At the MACE-MPA-0 (machine-learned potential) level, 8H-zinc sulphide (biaxially strained by -1.2% in the (11-20) plane) shows a volume per atom of 20 A^3/atom. Measurements on unstrained ZnS (8-layer polytype, P63mc) find a volume of 19.71 Å³/atom (diffraction).
According to SevenNet-0 (machine-learned potential), EuZnSbF (space group P4/nmm, No. 129) (remark: without LO-TO splitting) has an ω_max(Γ) of 220 cm-1.
At the WC level, CsMg2Cd2As3 (space group P-4m2, No. 115) shows a ΔH_f of -0.5 eV/atom.
According to DFT-r2SCAN, ScZrTaO6 (space group P42nm, No. 102) (at a pressure of 15 GPa) has a relative change in volume ΔV/V_0 of -5.997 %.
At the DFT-r2SCAN level, Y4Zn3Ga (space group R-3m, No. 166) (uniaxially strained by +3.6% along [1-100], zero transverse strain) shows a mean NN distance of 3.065 Å, a shortest Ga nearest-neighbour distance of 3.090 Å and a d_max from Ga to its first coordination shell of 3.187 Å.
According to DFT-r2SCAN, Mn3Co2PtIr2 (space group Fmm2, No. 42) (remark: not the ground state; doubtful: the cells may be in different spin or electronic states, so their differences needn't come from the stated change) has a ΔH_f of -0.2 eV/atom.
At the rev-vdW-DF2 level, TiSe2 (space group Pa-3) shows a theoretical bandgap of 0.0 eV. Experiment gives TiSe2 (P-3m1) a band gap of 0.07 eV.
According to DFT-r2SCAN, Ag3Cu2F7 (space group I4/mmm, No. 139) (at a pressure of 16 GPa) has a density of electronic states g(E) within roughly 0.4 eV on either side of the Fermi level of 0.276 states/eV per atom.
At the DFT-PBEsol level, Ca3Mg2Cu2As4 (space group P-3m1, No. 164) shows a 50th-percentile optical transition energy of 3.022 eV.
At the HSE12s level, Ta4SnC2As (space group P-6m2, No. 187) (biaxially strained by +1.6% in the (0001) plane) shows a density of electronic states g(E) within roughly 0.2 eV on either side of the Fermi level of 0.268 states/eV per atom, a ΔE vs. the undeformed cell of 7.045 meV/atom and an average in-plane normal stress (+ tensile, − compressive) of 5.003 GPa.
At the r²SCAN+D3(BJ) level, SbNO (space group I212121) shows an average electron effective mass of 0.46 m0.
At the DFT-PBEsol level, TaNb3W2Mo6 (space group Immm) (at 3 GPa) shows a volume per atom of 16 A^3/atom.
At the DFT (LDA) level, C38H22 (space group P21/c, No. 14) (at a pressure of 1 GPa) shows a harmonic mean of the directional hole effective masses of 2.580 m0.
According to DFT-PBEsol, Mn3Co4Al (space group Cmmm, No. 65) (Cmmm configuration, 42% heteroatomic pairs) has a density of electronic states g(E) within roughly 0.4 eV on either side of the Fermi level of 0.686 states/eV per atom, a DOS spin polarization near E_F of 74.58 %, a largest atomic spin magnetic moment of 2.732 μB and a total energy with respect to the I4/mmm-ordered phase of 6.077 meV/atom.
According to optB88-vdW, a 2D sheet of MoReS4 has a work function of 4.7 eV.
According to DFT-HSE06, Fe3CoSi4 (space group R3, No. 146) (biaxially strained by +1.2% in the (0001) plane) has a density of electronic states g(E) within roughly 0.2 eV on either side of the Fermi level of 0.182 states/eV per atom, a DOS spin polarization near E_F of 44.65 % and a largest atomic spin magnetic moment of 1.831 μB.
According to MACE-MPA-0 (machine-learned potential), Pb7S2Se2Te3 (space group R-3m, No. 166) has an incompressibility of 42 GPa.
At the AM05 level, Mg4La2PtCd (space group Amm2, No. 38) shows a density of electronic states g(E) within roughly 0.2 eV on either side of the Fermi level of 0.636 states/eV per atom.
According to DFT-r2SCAN, Ba3TaSe6 (space group C2/m, No. 12) has a ΔH_f of -1.6 eV/atom.
At the DFT-PBEsol level, Ir8Ni3 (space group C2/m) shows a density of electronic states g(E) within roughly 0.4 eV on either side of the Fermi level of 1.183 states/eV per atom.
At the DFT-r2SCAN level, K4CuBr5 (space group R3m, No. 160) shows a ΔH_f of -1.6 eV/atom.
According to DFT-PBEsol, CaLaY2Te4 (space group P2/m, No. 10) (+0.8% uniaxial deformation along [001]) has a volume per atom of 30 A^3/atom.
According to DFT-PBEsol, ScPb2NbO6 (space group P4/mmm, No. 123) has a volume per atom of 13 A^3/atom.
According to DFT-PBEsol, K2NaLaF6 (space group I4/m, No. 87) (biaxially strained by +1.5% in the (001) plane) has a volume per atom of 18 A^3/atom.
According to DFT-HSE06, BaSiN2O8 (space group C2/m, No. 12) has a mean distance d_avg of the 4 nearest atoms from the N site of 1.368 Å.
At the rev-vdW-DF2 level, Nb2O5 (niobium(V) oxide) (space group P-1, No. 2) shows a volume per atom of 13 A^3/atom. In the lab, Nb2O5 (C2/c) shows a volume of 11.91 Å³/atom (diffraction).
According to DFT-HSE06, Hf2SnO (space group Cc, No. 9) has a density of electronic states g(E) within roughly 0.2 eV on either side of the Fermi level of 0.177 states/eV per atom, a G_H of 52.41 GPa, an isotropic Young's modulus in the Voigt–Reuss–Hill (VRH) scheme of 139.3 GPa, a Poisson's ratio (Hill) of 0.329, an aggregate compressional wave velocity V_P of 4.285 km/s and a S-wave velocity of the polycrystalline material of 2.162 km/s.
According to DFT-r2SCAN, WTiO4 (space group I41md, No. 109) has a volume per atom of 11 A^3/atom.
At the DFT-PBEsol level, Ti3NbRu3Co (space group P4mm, No. 99) shows a volume per atom of 14 A^3/atom.
At the DFT-PBEsol level, TiFeNi2 (space group I4/mmm) shows a ΔH_f of -0.3 eV/atom.
According to DFT-r2SCAN, Ca2AuCu4As3 (space group P-4m2, No. 115) (biaxially strained by -1.2% in the (001) plane) (remark: doubtful) has a ΔE vs. the undeformed cell of 1.583 meV/atom.
According to DFT-PBEsol, VMoPt8 (space group P4/m, No. 83) has a density of electronic states g(E) within roughly 0.2 eV on either side of the Fermi level of 1.093 states/eV per atom, a G_H of 118.4 GPa, an isotropic Young's modulus in the Voigt–Reuss–Hill (VRH) scheme of 312.6 GPa, an elastic tensor component C11 of 430.9 GPa, an elastic tensor component C12 of 203.1 GPa and an elastic tensor component C13 of 232.4 GPa.